Simulation summary

ordered PtAs$_{0.5}$P$_{1.5}$ in P2$_{1}$, No. 4; hybrid DFT (HSE06); volume 16 Å³ per atom
bcc SF$_{6}$; HSE06+D3 (remark: doubtful: two programs disagree under rev-vdW-DF2); volume 14 Å³ per atom [measured: SF6 (C2/m): volume = 12.64 Å³/atom (diffraction)]
Ag$_{2}$Au$_{3}$Zn in P4/mmm, No. 123; DFT (LDA); volume 16 Å³ per atom
LaGaSe$_{2}$ in P2$_{1}$, No. 4; PET-MAD-S 1.6 (machine-learned potential); volume 26 Å³ per atom
CaRhO$_{6}$I in P312, No. 149; MACE-MPA-0+D3(BJ) (machine-learned potential); volume 13 Å³ per atom
Sc4AsSe3 in Cmmm; PET-OMat-S (machine-learned potential); volume 21 Å³ per atom
NaCdP in F-43m, No. 216; r2SCAN+D3(BJ); volume 21 Å³ per atom
ordered BaMgSe$_{0.5}$S$_{1.5}$ in Pmm2, No. 25; MS1; volume 26 Å³ per atom
V$_{5}$Mo in C2/m, No. 12; hybrid DFT (HSE06) (remark: doubtful: it relaxed to a cell whose proportions differ from the given one's by over 8%); volume 13 Å³ per atom
Ta2TiAl9 in Fmmm; DFT (PBEsol); volume 16 Å³ per atom
NbIrSn in F-43m, No. 216; DFT (LDA); volume 19 Å³ per atom
Ba$_{5}$SrTe$_{2}$Se$_{4}$ in C2/m, No. 12; DFT (PBEsol); volume 36 Å³ per atom
MoAl in P4/nmm, No. 129; r2SCAN-L; volume 15 Å³ per atom
ordered Ga$_{0.625}$Al$_{0.375}$As in P3m1, No. 156; DFT (r2SCAN); volume 23 Å³ per atom
InGaAlAs3 in Cm; mBEEF; volume 25 Å³ per atom
1T-WS2 in P-3m1; rVV10; volume 19 Å³ per atom [measured: WS2 (R3m): volume = 17.74 Å³/atom (diffraction)]
PdCu$_{2}$ in C2/m, No. 12; r2SCAN+D3(BJ); volume 12 Å³ per atom
ordered Ba$_{0.5}$Sr$_{0.5}$HfO$_{3}$ in Imm2, No. 44; DFT (PBEsol); volume 14 Å³ per atom
Ca3MgN in Pm-3m; r2SCAN+D3(BJ); volume 25 Å³ per atom
CdGe$_{3}$I$_{8}$ in R-3m, No. 166; DFT (LDA); volume 34 Å³ per atom
rutile FeO$_{2}$; DFT (PBEsol) (remark: not the ground state; doubtful); volume 8 Å³ per atom [measured: FeO2 (P1): volume = 14.21 Å³/atom (diffraction)]
LaAlGe in I4$_{1}$md, No. 109; DFT (PBEsol); volume 23 Å³ per atom [measured: volume = 23.23 Å³/atom (diffraction)]
ordered In$_{0.25}$Al$_{0.75}$Sb$_{0.5}$As$_{0.5}$ in Cm, No. 8; DFT (r2SCAN); volume 27 Å³ per atom
CrB-type ZrPd; hybrid DFT (HSE06); volume 19 Å³ per atom